Computed values

crystal & space group & case & functional & result & experiment \\
\hline
NaAgYInI6 & R3 & +2% biaxial strain in the (0001) plane & MN15 & computed direct gap E$_{g}$,dir 4.698 eV & - \\
Cd$_{3}$Mg$_{2}$S$_{4}$Se & Imm2 & biaxially strained by +0.75% in the (001) plane & HSE & computed direct gap E$_{g}$,dir 2.663 eV & - \\
Mg$_{3}$NAs & Pm$\bar{3}$m & cell parameters taken from Mg$_{3}$NSb & HSE & computed direct gap E$_{g}$,dir 1.650 eV & - \\
Mg4STe3 & Amm2 & - & DFT-LDA & computed direct gap E$_{g}$,dir 1.570 eV & - \\
NaGeAs & R3m & - & SCAN & computed direct gap E$_{g}$,dir 0.891 eV & - \\
Zn$_{6}$MgSe$_{7}$ & R3m & - & HSE & computed direct gap E$_{g}$,dir 2.490 eV & - \\
C2BiO3 & C2/m & -0.8% biaxial strain in the (100) plane & TPSSh & computed direct gap E$_{g}$,dir 3.454 eV & - \\
strontium monotelluride & P6$_{3}$/mmc & - & evGW0@r2SCAN & computed direct gap E$_{g}$,dir 3.606 eV & SrTe (Fm-3m): smallest direct gap 3.6 eV (optical spectroscopy) \\
InSc$_{2}$N$_{3}$ & I4/mmm & +2.25% biaxial strain in (001), no Poisson relaxation & GW (G0W0@HSE06) & computed direct gap E$_{g}$,dir 1.727 eV & - \\
BaAg2SiSe4 & I-42m & +1.5% biaxial strain in the (001) plane, other dimensions held & HISS & computed direct gap E$_{g}$,dir 2.329 eV; strain energy E$_{s}$ 4.375 meV per atom; average in-plane stress (tensile positive) 1.699 GPa & - \\
YInTe$_{2}$ & R3m & - & vdW-DF2 & computed direct gap E$_{g}$,dir 1.497 eV & - \\
Ga$_{7}$P$_{5}$As$_{2}$ & R3m & - & HSE & computed direct gap E$_{g}$,dir 1.974 eV & - \\
Zn$_{2}$HgBeS$_{4}$ & R3m & +1.5% [1$\bar{1}$00] uniaxial strain, lateral dimensions fixed & DFT-LDA & computed direct gap E$_{g}$,dir 0.798 eV & - \\
AgSrSeCl & P4/nmm & cell parameters taken from SrAgTeCl & HSE & computed direct gap E$_{g}$,dir 1.728 eV & - \\
SnHfS$_{3}$Se & Cm & - & HSE06+D3(BJ) & computed direct gap E$_{g}$,dir 1.975 eV & - \\
LaNa$_{3}$O$_{3}$ & Pm$\bar{3}$m & - & HSE & computed direct gap E$_{g}$,dir 2.341 eV & - \\
In3AlSb4 & R3m & - & HSE & computed direct gap E$_{g}$,dir 0.681 eV & - \\
ZnZrO3 & Pnma & - & HSE03 & computed direct gap E$_{g}$,dir 4.596 eV & - \\
ZnCdSi$_{2}$SbP$_{3}$ & P1 & - & RS-DDH & computed direct gap E$_{g}$,dir 1.464 eV & - \\
AlScN$_{2}$ & Pmmn & +3% [100] uniaxial strain, lateral dimensions fixed & TASK & computed direct gap E$_{g}$,dir 1.767 eV & - \\
PbSr$_{4}$Te$_{5}$ & I4/m & - & HSE & computed direct gap E$_{g}$,dir 2.426 eV & - \\
Zn$_{2}$Cd$_{2}$CaTe$_{5}$ & R3m & +1.5% [0001] uniaxial strain, lateral dimensions fixed & HSE & computed direct gap E$_{g}$,dir 1.518 eV; strain energy E$_{s}$ 1.736 meV per atom; σ$_{uniaxial}$ (tensile > 0) 1.072 GPa & - \\
LaHI$_{2}$ & P6$_{3}$/mmc & - & HSE06+D3(BJ) & computed direct gap E$_{g}$,dir 3.940 eV; hole eff. mass (directional harmonic avg.) 2.041 m_e & - \\
InGaAl3As5 & R3m & on the lattice of InGaAl3P5 & HISS & computed direct gap E$_{g}$,dir 2.100 eV & - \\
Al3GaSb2Bi2 & Fmm2 & -1% uniaxial strain along [010] & CAM-B3LYP+SOC & computed direct gap E$_{g}$,dir 2.409 eV; strain energy E$_{s}$ 0.845 meV per atom; σ$_{uniaxial}$ (tensile > 0) -0.896 GPa & - \\
ZnMg$_{2}$C$_{3}$N$_{6}$ & C2/m & external pressure of 8 GPa & HSE & computed direct gap E$_{g}$,dir 4.723 eV & - \\
LiZnPO4 & I-4 & - & HSE & computed direct gap E$_{g}$,dir 7.160 eV & - \\
SnGeSi$_{2}$O$_{8}$ & Cmmm & - & HSEsol & computed direct gap E$_{g}$,dir 4.574 eV & - \\
AlIn$_{2}$YN$_{4}$ & Pm & - & r²SCAN & computed direct gap E$_{g}$,dir 1.348 eV & - \\
LiSr2AgSb2 & P-6m2 & - & WC & computed direct gap E$_{g}$,dir 0.459 eV & - \\
MoLuN$_{3}$ & Ama2 & - & HSE & computed direct gap E$_{g}$,dir 2.488 eV & - \\
Zn$_{3}$Cd$_{2}$MgS$_{6}$ & Pmm2 & - & rev-vdW-DF2 & computed direct gap E$_{g}$,dir 1.638 eV & - \\